Calculated properties

MgNa4Si2Se6 (space group C2, No. 5) by DFT-r2SCAN → cell parameter a 7.659 Å, b-axis length 11.86 Å, unit-cell parameter c 7.050 Å
δ′-Ti2N, substitutional sodium on the titanium site (Na_Ti), substituted fraction x = 1/20 by DFT-r2SCAN → cell parameter a 4.144 Å, unit-cell parameter c 8.894 Å, average of the 3 shortest interatomic distances from the doping site 2.238 Å, change in cell volume per atom 1.236 %
Ga3Ni2Mn (space group P4/mmm, No. 123) by DFT-r2SCAN → cell parameter a 2.819 Å, unit-cell parameter c 9.540 Å, density 8.356 g/cc, nearest-neighbor distance averaged over all atoms 2.520 Å, smallest interatomic separation 2.478 Å
OsLaNaH6 (space group F-43m, No. 216), substitutional barium on the sodium site (Ba_Na), substituted fraction x = 1/8 by DFT-r2SCAN → cell parameter a 7.394 Å, average of the 12 shortest interatomic distances from the doping site 2.721 Å, change in cell volume per atom 2.749 %
Ir3NbSi2 (space group P4/mmm, No. 123) by DFT-r2SCAN → cell parameter a 2.856 Å, unit-cell parameter c 10.28 Å, density 14.37 g/cc, nearest-neighbor distance averaged over all atoms 2.554 Å, Si–neighbour distance averaged over the 8 closest atoms 2.530 Å
CuCa2SrF8 (space group P-1, No. 2) by DFT-r2SCAN → cell parameter a 3.955 Å, b-axis length 5.481 Å, unit-cell parameter c 7.741 Å
CoMnGe (space group P63/mmc, No. 194) by DFT-PBEsol → cell parameter a 4.021 Å, unit-cell parameter c 5.023 Å [expt.: a = 4.087, c = 5.316 Å (hexagonal Ni2In-type, X-ray diffraction)]
ZnPt2Ti3 (space group Pmma, No. 51), substitutional zirconium on the titanium site (Zr_Ti) (next to 4 Pt, 4 Ti and 4 Zn), substituted fraction x = 1/12 by DFT-PBEsol → cell parameter a 13.54 Å, b-axis length 2.819 Å, unit-cell parameter c 4.760 Å, average of the 12 shortest interatomic distances from the doping site 2.800 Å, change in cell volume per atom 1.636 %
Sc2C (space group P-3m1, No. 164), substitutional hafnium on the scandium site (Hf_Sc), substituted fraction x = 1/18 by DFT-r2SCAN → cell parameter a 3.319 Å, unit-cell parameter c 5.635 Å, average of the 3 shortest interatomic distances from the doping site 2.208 Å, change in cell volume per atom -0.649 %
Sr10Si10O (space group C2/m, No. 12), substitutional calcium on the strontium site (Ca_Sr) (14-fold site), substituted fraction x = 1/20 by DFT-r2SCAN → cell parameter a 18.50 Å, b-axis length 12.85 Å, unit-cell parameter c 4.805 Å, average of the 2 shortest interatomic distances from the doping site 2.321 Å, change in cell volume per atom -0.928 %
Al3GaIn2As6 (space group P31m, No. 157) by DFT-r2SCAN → cell parameter a 7.107 Å, unit-cell parameter c 6.744 Å
MoLuRa2O6 (space group Fm-3m, No. 225) by DFT-r2SCAN → cell parameter a 8.405 Å